{"formula": "chalcopyrite copper thiogallate", "sg": "I-42d", "experiment": "band gap = 2.5 eV (chalcopyrite)", "xc": "LDA", "calculated widest DOS gap near the Fermi level EF [eV]": 0.980, "calculated ε(lowest unoccupied) − ε(highest occupied) [eV]": 0.980}
{"formula": "caesium hydride", "sg": "P-6m2", "case": "Li_{i}^{×}, 36-site supercell", "experiment": "CsH (Fm-3m): band gap = 4.4 eV (at zero pressure)", "xc": "HSE06", "calculated widest DOS gap near the Fermi level EF [eV]": 3.450, "calculated ε(lowest unoccupied) − ε(highest occupied) [eV]": 0.000}
{"formula": "AgNCO", "sg": "R-3", "xc": "LDA", "calculated widest DOS gap near the Fermi level EF [eV]": 2.888, "calculated ε(lowest unoccupied) − ε(highest occupied) [eV]": 2.888}
{"formula": "Ba2SiS4", "sg": "P21/m", "case": "neutral S vacancy (site 1 of 3), 28-atom cell", "xc": "HSE06", "calculated widest DOS gap near the Fermi level EF [eV]": 2.879, "calculated ε(lowest unoccupied) − ε(highest occupied) [eV]": 2.879}
{"formula": "MgZrGe2O7", "sg": "C2", "case": "O_{i}^{×}, 33-site supercell", "xc": "r²SCAN0", "calculated widest DOS gap near the Fermi level EF [eV]": 4.241, "calculated ε(lowest unoccupied) − ε(highest occupied) [eV]": 4.241, "net spin magnetisation per cell [μ_B]": 2, "largest local spin magnetic moment μ_spin [μ_B]": 1.493}
{"formula": "wurtzite magnesium telluride", "experiment": "band gap = 3.49 eV (β, wurtzite, direct)", "xc": "DD-RSH-CAM", "calculated widest DOS gap near the Fermi level EF [eV]": 3.683, "calculated ε(lowest unoccupied) − ε(highest occupied) [eV]": 3.683}
{"formula": "InAlN2", "sg": "Cm", "case": "Zn substituting for Al (site 2 of 3), 1 in 8", "experiment": "Al0.5In0.5N (alloy, wurtzite, P63mc): optical gap = 2.56 eV (film, sputtered on sapphire, degenerate n-type 10^20-10^21 cm-3, Burstein-Moss shifted)", "xc": "HSE06", "calculated widest DOS gap near the Fermi level EF [eV]": 2.083, "calculated ε(lowest unoccupied) − ε(highest occupied) [eV]": 0.000}
{"formula": "gamma-TeO2", "sg": "P212121", "case": "Co substituting for Te, 1 in 8", "experiment": "undoped TeO2 (amorphous): optical gap = 3.79 eV (UV optical absorption)", "xc": "HSE06", "calculated widest DOS gap near the Fermi level EF [eV]": 1.808, "calculated ε(lowest unoccupied) − ε(highest occupied) [eV]": 1.808, "net spin magnetisation per cell [μ_B]": 5, "largest local spin magnetic moment μ_spin [μ_B]": 3.150}
{"formula": "Rb2CaThSe4", "sg": "P2/m", "xc": "DD-r²SCANH", "calculated widest DOS gap near the Fermi level EF [eV]": 3.592, "calculated ε(lowest unoccupied) − ε(highest occupied) [eV]": 3.592}
{"formula": "WAlO4", "sg": "C2/m", "case": "B_{Al}, 1-in-8 replacement", "xc": "DD-RSH-CAM", "remark": "doubtful: the cells may differ in a second way, such as a distortion that only some of them made, so their differences needn't come from the stated change", "calculated widest DOS gap near the Fermi level EF [eV]": 2.721, "calculated ε(lowest unoccupied) − ε(highest occupied) [eV]": 2.721}
{"formula": "Cd4Zn2S5Te", "sg": "P3m1", "case": "Li_{Zn} (next to 4 S), 1-in-6 replacement", "xc": "r²SCAN+SOC", "calculated widest DOS gap near the Fermi level EF [eV]": 1.095, "calculated ε(lowest unoccupied) − ε(highest occupied) [eV]": 0.000}
{"formula": "Sr3Ga2P4", "sg": "C2/c", "case": "Ge_{Ga}, 1-in-8 replacement", "xc": "HSE06", "calculated widest DOS gap near the Fermi level EF [eV]": 1.182, "calculated ε(lowest unoccupied) − ε(highest occupied) [eV]": 0.000}
{"formula": "Y6Mn2Al2PS13", "sg": "P1", "xc": "GW (G0W0@HSE06)", "remark": "not the ground state; doubtful", "calculated widest DOS gap near the Fermi level EF [eV]": 1.421, "calculated ε(lowest unoccupied) − ε(highest occupied) [eV]": 1.232}
{"formula": "PbCd3S4", "sg": "Pm", "case": "Br_{S} (next to 3 Cd), 1-in-16 replacement", "xc": "r²SCAN+rVV10", "calculated widest DOS gap near the Fermi level EF [eV]": 1.385, "calculated ε(lowest unoccupied) − ε(highest occupied) [eV]": 0.000}
{"formula": "Y2BiSbO8", "sg": "Cmmm", "case": "neutral O vacancy (next to 1 Sb and 2 Y), 24-atom cell", "xc": "HSE06", "remark": "doubtful", "calculated widest DOS gap near the Fermi level EF [eV]": 1.111}
{"formula": "InPS2Se2", "sg": "P1", "case": "Ga_{In}, 1-in-6 replacement", "xc": "HSE06", "calculated widest DOS gap near the Fermi level EF [eV]": 2.895, "calculated ε(lowest unoccupied) − ε(highest occupied) [eV]": 2.895}
{"formula": "Ge2Si", "sg": "P-3m1", "case": "P_{Si} (next to 3 Ge and 1 Si), 1-in-12 replacement", "xc": "MS0", "calculated widest DOS gap near the Fermi level EF [eV]": 0.536, "calculated ε(lowest unoccupied) − ε(highest occupied) [eV]": 0.000}
{"formula": "Li2HgSnTe4", "sg": "I-42m", "xc": "SCAN", "calculated widest DOS gap near the Fermi level EF [eV]": 0.655, "calculated ε(lowest unoccupied) − ε(highest occupied) [eV]": 0.655}
{"formula": "Sc2InN3", "sg": "P2/m", "case": "Hg_{In}, 1-in-4 replacement", "xc": "MN15", "calculated widest DOS gap near the Fermi level EF [eV]": 0.789, "calculated ε(lowest unoccupied) − ε(highest occupied) [eV]": 0.000, "net spin magnetisation per cell [μ_B]": 1, "largest local spin magnetic moment μ_spin [μ_B]": 0.242}
{"formula": "Sc2Zn3O6", "sg": "R3m", "xc": "DD-RSH-CAM", "calculated widest DOS gap near the Fermi level EF [eV]": 5.276, "calculated ε(lowest unoccupied) − ε(highest occupied) [eV]": 5.276}
{"formula": "AgFeS2O8", "sg": "C2/m", "case": "Mn substituting for Fe, 1 in 4", "xc": "r²SCAN+rVV10", "remark": "not the ground state", "calculated widest DOS gap near the Fermi level EF [eV]": 0.574, "calculated ε(lowest unoccupied) − ε(highest occupied) [eV]": 0.574}
{"formula": "Sr8AuP5", "sg": "I-4", "xc": "HSE06", "calculated widest DOS gap near the Fermi level EF [eV]": 1.642, "calculated ε(lowest unoccupied) − ε(highest occupied) [eV]": 1.642}
{"formula": "Cd4STe3", "sg": "Amm2", "case": "Se substituting for S, 1 in 4", "xc": "r²SCAN+SOC", "calculated widest DOS gap near the Fermi level EF [eV]": 0.493, "calculated ε(lowest unoccupied) − ε(highest occupied) [eV]": 0.493}
{"formula": "CdZn5S4Se2", "sg": "Pm", "xc": "DD-RSH-CAM", "calculated widest DOS gap near the Fermi level EF [eV]": 3.196, "calculated ε(lowest unoccupied) − ε(highest occupied) [eV]": 3.196}
{"formula": "potassium trichlorogermanate", "sg": "P2_1/m", "case": "Ga_{Ge}, 1-in-6 replacement", "xc": "HSE06", "calculated widest DOS gap near the Fermi level EF [eV]": 1.944, "calculated ε(lowest unoccupied) − ε(highest occupied) [eV]": 1.944, "net spin magnetisation per cell [μ_B]": 1, "largest local spin magnetic moment μ_spin [μ_B]": 0.276}
{"formula": "YSc3In2N6", "sg": "P2/m", "xc": "RS-DDH", "calculated widest DOS gap near the Fermi level EF [eV]": 1.596, "calculated ε(lowest unoccupied) − ε(highest occupied) [eV]": 1.596}
{"formula": "InSeS", "sg": "P2_1/c", "case": "Cd_{In}, 1-in-8 replacement", "xc": "HSE06", "calculated widest DOS gap near the Fermi level EF [eV]": 1.993, "calculated ε(lowest unoccupied) − ε(highest occupied) [eV]": 0.000}
{"formula": "alpha-PbO2-type germanium oxide", "experiment": "GeO2 (rutile, P42/mnm): band gap = 4.6 eV (single crystal, spectroscopic ellipsometry)", "xc": "MGGAC", "calculated widest DOS gap near the Fermi level EF [eV]": 3.363, "calculated ε(lowest unoccupied) − ε(highest occupied) [eV]": 3.363}
{"formula": "AgBiW2O8", "sg": "C2/m", "case": "neutral O vacancy (site 1 of 5), 24-atom cell", "xc": "CAM-B3LYP", "calculated widest DOS gap near the Fermi level EF [eV]": 5.016, "calculated ε(lowest unoccupied) − ε(highest occupied) [eV]": 5.016}
{"formula": "Hg2TeBr3", "sg": "P2_1/c", "case": "Te_{Hg}^{×} (4-fold site), 24-site supercell", "experiment": "undoped Hg2TeBr3 (P21/c): band gap = 2.03 eV (optical absorption edge)", "xc": "rVV10", "calculated widest DOS gap near the Fermi level EF [eV]": 0.752, "calculated ε(lowest unoccupied) − ε(highest occupied) [eV]": 0.752}
{"formula": "MgPb6S7", "sg": "P-1", "xc": "PBEsol", "calculated widest DOS gap near the Fermi level EF [eV]": 0.573, "calculated ε(lowest unoccupied) − ε(highest occupied) [eV]": 0.573}
{"formula": "Rh2O3(II)-type aluminium oxide", "case": "In_{Al}, 1-in-16 replacement", "experiment": "undoped Al2O3 (α, R-3c): band gap = 8.7 eV (single crystal)", "xc": "HSE06", "calculated widest DOS gap near the Fermi level EF [eV]": 6.698, "calculated ε(lowest unoccupied) − ε(highest occupied) [eV]": 6.698}